DFT results

Task: estimate the CHGNet 0.3.0 (machine-learned potential) result for SnSi7 (P3m1, no. 156) (-2.4% uniaxial strain along [1-100], other dimensions held).
Answer: strain-induced change in total energy 3.196 meV atom⁻¹ and σ (uniaxial, tension positive) -2.187 GPa

Q: What does PBEsol+DMFT give for WNbTi2N2 (P4mm, no. 99)?
A: The maximum dynamically screened moment of a d shell in the paramagnetic state is 0.204 Bohr magnetons, the largest instantaneous d-electron local moment is 1.643 Bohr magnetons and the quasiparticle mass enhancement is 1.177.

Q: What does DFT (r2SCAN) give for Cu2Ca2SiGe (P-6m2, no. 187) (remark: doubtful: it relaxed to a cell whose proportions differ from the given one's by over 8%)?
A: The lowest Γ-point phonon frequency excluding acoustic modes (imaginary reported as negative) is 79.44 cm-1.

Experimentally, Fe0.4Ni0.6 (alloy, Fm-3m) has a saturation moment per atom of 1.5 μB (magnetisation).
Task: estimate the AM05 result for Ni3Fe2 (I4/mmm, no. 139).
Answer: net spin moment 1.42 μB per atom